Computed values

compound; space group; system; functional; remark; result; experiment
Co6Al19; C2/m; interstitial Ar; DFT-r2SCAN; with one Al atom pushed out of its site, with the framework broken; Eb of one added Ar atom -3.77 eV; -
MnBeNaF5; P-1, triclinic; -; r2SCAN+U; -; "highest magnetic moment on any atom 4.20 μ_B; saturation magnetisation μ_0M_s 0.00 T; min(E_non-FM) − EFM -8 meV per magnetic atom"; -
Co2Fe2SmB; Cmm2, orthorhombic; -; DFT-r2SCAN; -; "crystal elongation from the Wulff construction 1.059; flatness of the Wulff construction 1.01; average surface energy of the equilibrium crystal shape 2.14 J m-2; formation energy of a 5 nm nanoparticle 0.029 eV per atom; degree of sphericity of the equilibrium crystal habit 0.97"; -
Ta16PbSr7O48; Cm, monoclinic; start: r²SCAN, carriers: holes; G₀W₀@r2SCAN; or more; G0W0 hole effective mass along the heaviest direction 50 m_e; -
In3Te2; R-3m; interstitial Ar; r2SCAN+rVV10; with one In atom pushed out of its site, with the framework broken; Eb of one added Ar atom -2.08 eV; -
Pd3Gd; Pm-3m, cubic; -; DFT-r2SCAN; the magnetic order is undecided; "saturation magnetisation μ_0M_s 0.00 T; spin polarization ratio at the Fermi energy (absolute value) 0.00 %; min(E_non-FM) − EFM -1 meV per magnetic atom"; saturation moment per atom 1.75 μB (cubic AuCu3 type, 1.8 K, isothermal magnetisation)
IrNd3; Pnma, orthorhombic; -; r2SCAN+rVV10; 4f moments left out; "highest magnetic moment on any atom 0.04 μ_B; saturation magnetisation μ_0M_s 0.03 T; spin polarization ratio at the Fermi energy (absolute value) 4 %"; -
MnNiSi2; P21; -; DFT-r2SCAN; -; heat of formation -0.4 eV per atom; -
CrZr7P16O56; P-1, triclinic; -; DFT-PBEsol; -; heat of formation -2.6 eV per atom; -
V4Ni2O9; Cc, monoclinic; -; r2SCAN+rVV10; -; computed band gap 0.0 eV; -
NbZr3N2; Cmcm, orthorhombic; -; DFT-r2SCAN; -; magnetic moment per atom 0.0 μB/atom; -
Pt3Fe13; Pm-3m, cubic; -; DFT-r2SCAN; -; heat of formation -0.2 eV per atom; -
NdCsO2(0001) slab; P6_3/mmc, hexagonal; another cut; DFT-r2SCAN; may be polar; E_surf 1.6 J m-2; -
AlMg2AsN4; Pmn2_1, orthorhombic; -; DFT-HSE06; -; magnetic moment per atom 0.0 μB/atom; -
Mg7ReO16; P1, triclinic; -; DFT-r2SCAN; -; "G 70 GPa; Young's modulus (Y) 175 GPa"; -
ilmenite SnZnO3; -; -; DFT-r2SCAN; -; "computed dE_g/d ln V -4.61 eV; pressure coefficient of the energy gap (dE_g/dp) 27.7 meV per GPa; computed dE_g^dir/d ln V -4.39 eV"; -